{"formula": "ZnCd2SeTe2", "sg": "P3m1", "xc": "DFT-r2SCAN", "formation energy [eV/atom]": -0.62}
{"formula": "C15 Co2Ti", "case": "applied [001]–[110] shear of +5.4%", "xc": "DFT-PBEsol", "remark": "without LO-TO splitting", "highest zone-center phonon [cm-1]": 402}
{"formula": "ordered Sc3Sn0.5Si0.5O", "sg": "Fm-3m", "xc": "MACE-MPA-0 (machine-learned potential)", "shear modulus (Hill average) [GPa]": 48.24, "Young's modulus (Hill average) [GPa]": 124.1, "highest zone-centre vibration of the computed cell [cm⁻¹]": 389.9, "energy of mixing from Sc3SnO and Sc3SiO in the Pm-3m structure [meV/atom]": 8.461, "Poisson's ratio (Hill average)": 0.286, "longitudinal speed of sound in a polycrystal [km/s]": 6.129}
{"formula": "Ru3W", "sg": "Pm-3m", "xc": "DFT-HSE06", "computed band gap [eV]": 0.00}
{"formula": "PtTa4", "sg": "Fmmm", "xc": "DFT-r2SCAN", "density [g/cm³]": 17.53, "mean distance to the nearest neighbour [Å]": 2.782, "lattice constant a [Å]": 3.547, "lattice constant b [Å]": 4.423, "lattice constant c [Å]": 22.19, "mean distance from the Pt site to its 14 nearest neighbours [Å]": 2.972}
{"formula": "ordered Hf0.75Zr1.25S", "sg": "Cm", "xc": "DFT-r2SCAN", "density [g/cm³]": 7.775, "mean distance to the nearest neighbour [Å]": 2.586, "lattice constant a [Å]": 12.09, "lattice constant b [Å]": 6.973, "lattice constant c [Å]": 5.676, "β of the conventional cell [°]": 90.04}
{"formula": "NbScO4", "sg": "Cmc2_1", "xc": "DFT-PBEsol", "remark": "without LO-TO splitting", "highest zone-center phonon [cm-1]": 941}
{"formula": "AlRbSi", "sg": "P6_3/mmc", "xc": "DFT-PBEsol", "remark": "doubtful: the gap is so narrow that the bands may be inverted", "hole mass (harmonic mean over directions) [m_e]": 0.225}
{"formula": "monteponite (CdO)", "case": "under uniaxial strain of -2.4% in the [001] direction, other dimensions fixed", "xc": "DFT-HSE06", "computed smallest direct gap [eV]": 2.410, "energy relative to the unstrained cell [meV/atom]": 5.412, "uniaxial stress, positive in tension [GPa]": -5.828, "expt.": "unstrained CdO (Fm-3m): smallest direct gap = 2.2 eV"}
{"formula": "Rb3GaH6", "sg": "Fm-3m", "xc": "WC", "electron effective mass [m_e]": 0.33}
{"formula": "ordered Cd0.75Hg0.25Se0.625Te0.375", "sg": "P3m1", "xc": "PET-OMat-S+D3(BJ) (machine-learned potential)", "volume [Å³/atom]": 31.1}
{"formula": "MnRuNiAl", "sg": "F-43m", "case": "+0.75% uniaxial strain along [001]", "xc": "DFT-HSE06", "volume [Å³/atom]": 13.0}
{"formula": "AuKRbAs", "sg": "Amm2", "xc": "DFT-PBEsol", "computed band gap [eV]": 0.87}
{"formula": "NiSi2", "sg": "I4/mcm", "xc": "MS1", "volume [Å³/atom]": 12.1, "expt.": "NiSi2 (Fm-3m): volume = 13.17 Å³/atom (diffraction)"}
{"formula": "Sn7Ge3Si2", "sg": "P3m1", "xc": "DFT-HSE06", "volume [Å³/atom]": 29.3}
{"formula": "AuY2Mg", "sg": "P4/mmm", "xc": "DFT-r2SCAN", "formation energy [eV/atom]": -0.53}
{"formula": "CoMg5", "sg": "P4/mmm", "xc": "DFT-HSE06", "volume [Å³/atom]": 19.2}
{"formula": "Hf3ZrO", "sg": "Pm-3m", "xc": "DFT-HSE06", "remark": "without LO-TO splitting", "highest zone-center phonon [cm-1]": 428}
{"formula": "MnVF6", "sg": "R-3", "xc": "optB88-vdW+U+SOC", "remark": "not the ground state", "magnetic moment [μB/atom]": 0.50}
{"formula": "ScInN2", "sg": "P-4m2", "case": "-1.5% uniaxial strain along [001]", "xc": "DFT-PBEsol", "volume [Å³/atom]": 14.7}
{"formula": "Ga2SiSe", "sg": "I-42d", "case": "-0.5% biaxial strain in the (100) plane", "xc": "DFT-PBEsol", "remark": "doubtful", "mean electronic relative permittivity": 13.20, "long-wavelength refractive index (mean over directions)": 3.633}
{"formula": "Ga2AgAu2", "sg": "P-3m1", "xc": "DFT-PBEsol", "computed band gap [eV]": 0.00}
{"formula": "SnZnCuAgSe4", "sg": "I-4", "xc": "HSE12", "computed smallest direct gap [eV]": 1.230, "expt.": "SnZnCuAgSe4 (alloy, I-4): band gap = 1.12 eV (film)"}
{"formula": "ordered Cs0.5Rb0.5SnBr3", "sg": "R32", "xc": "PET-OMAD-S (machine-learned potential)", "formation energy [eV/atom]": -1.32}
{"formula": "Sr2AlBiO6", "sg": "I4/m", "xc": "SCAN", "remark": "doubtful: it includes the strain energy of another functional's geometry", "formation energy [eV/atom]": -2.51}
{"formula": "ordered In2.5Ga0.5S4", "sg": "I-4", "case": "uniaxial strain ε = +2% along [110]", "xc": "DFT-HSE06", "computed band gap [eV]": 0.00}
{"formula": "Ag2Mg2Ca", "sg": "I4/mmm", "xc": "DFT-HSE06", "computed band gap [eV]": 0.00}
{"formula": "CdEu4Ba", "sg": "P4/mmm", "xc": "DFT-HSE06", "remark": "doubtful: it relaxed to a cell whose proportions differ from the given one's by over 8%", "bulk modulus [GPa]": 13}
{"formula": "Bi2Mg2Ca", "sg": "P-3m1", "case": "+0.75% equibiaxial strain in (0001)", "xc": "DFT (LDA)", "energy relative to the unstrained cell [meV/atom]": 0.974, "mean in-plane stress, positive in tension [GPa]": 0.710}
{"formula": "HfSnS2Se2", "sg": "P-3m1", "case": "-1% biaxial strain in the (0001) plane", "xc": "rev-vdW-DF2", "energy relative to the unstrained cell [meV/atom]": 2.230, "mean in-plane stress, positive in tension [GPa]": -1.387}
{"formula": "Rb3TeF", "sg": "Pm-3m", "xc": "DFT (LDA)", "computed band gap [eV]": 1.83}
{"formula": "NbSnBa2O6", "sg": "Fm-3m", "xc": "MACE-MPA-0 (machine-learned potential)", "volume [Å³/atom]": 14.9}